ZrAuInTe₃(010) slab [P2₁/m], 4.1 Å thin film by r2SCAN meta-GGA → electron affinity 4.28 eV
OsSc₆Te₂ [P6̄2m], substitutional Br on the Te site, 1-in-6 replacement by PET-OMat-S (machine-learned potential) → substitution energy 1.01 eV
In₅AgTe₈ [P4̄2m], substitutional Se on the Te site (next to 1 Ag and 2 In), 1-in-16 replacement by GW (G0W0@r2SCAN) → calculated widest gap near the Fermi level 0.967 eV, calculated gap between filled and empty levels 0.967 eV [expt.: undoped In5AgTe8 (P-42m): band gap = 1.11 eV (optical)]
PbLa₅SiO₁₂ [C2] by MACE-MPA-0 (machine-learned potential) → elastic Debye temperature 362.8 K
Mg₂GeO₄ [Fddd] by rigid-ion Morse (force field) (remark: without LO-TO splitting) → highest zone-center phonon frequency 931 cm⁻¹ [expt.: Mg2GeO4 (Fd-3m): highest zone-centre phonon = 777 cm⁻¹ (powder, Raman)]
Ag₈Au₃(100) slab [C2/m], 4.4 Å thin film by AM05 (remark: doubtful) → work function 4.34 eV
Ga₆InAl₅O₁₈ [P1] by GGA-PBEsol → median energy of the optical transitions 10.02 eV, energy of mixing from InGaO3 and AlGaO3 in the P61 structure 8.151 meV/atom
NbTa₄Ti₂ [P1̄] by GGA-PBEsol (remark: without LO-TO splitting) → highest zone-center phonon frequency 203 cm⁻¹
Al₃Au₂RhHf₃ [P6̄2m] by HSE06 hybrid DFT → density of states within about 0.2 eV of the Fermi level 0.328 states/eV per atom
ordered Mg₀.₆Zn₀.₄(100) slab [Immm], 4.4 Å thin film by HSE03 (remark: doubtful) → density of states within about 0.2 eV of the Fermi level 0.345 states/eV per atom
GaCr₂C MAX phase [P6₃/mmc], substitutional O on the C site, 1-in-8 replacement by r2SCAN meta-GGA (remark: doubtful: the cells may be in different spin or electronic states, so their differences needn't come from the stated change) → substitution energy -3.67 eV
LiBH4 [Ama2], neutral Cu interstitial, 48-atom cell by DFT-LDA → largest spin moment on one atom 0.124 μB
Hf3ZrSe4Te4 [P3m1], P substituting for Te (site 2 of 4), 1 in 12 by optB88-vdW → density of states within about 0.4 eV of the Fermi level 0.244 states/eV per atom
NiRuCa₂Ge₂ [P4̄m2] by BLYP → density of states within about 0.4 eV of the Fermi level 0.652 states/eV per atom
GaSc₅N₆ [P4/mmm] by WC (remark: doubtful: it includes the strain energy of another functional's geometry) → formation energy -1.76 eV per atom
ScCu3Ga2 [P63/mmc], neutral Ga interstitial, 36-atom cell by r2SCAN+SOC → density of states within about 0.4 eV of the Fermi level 0.311 states/eV per atom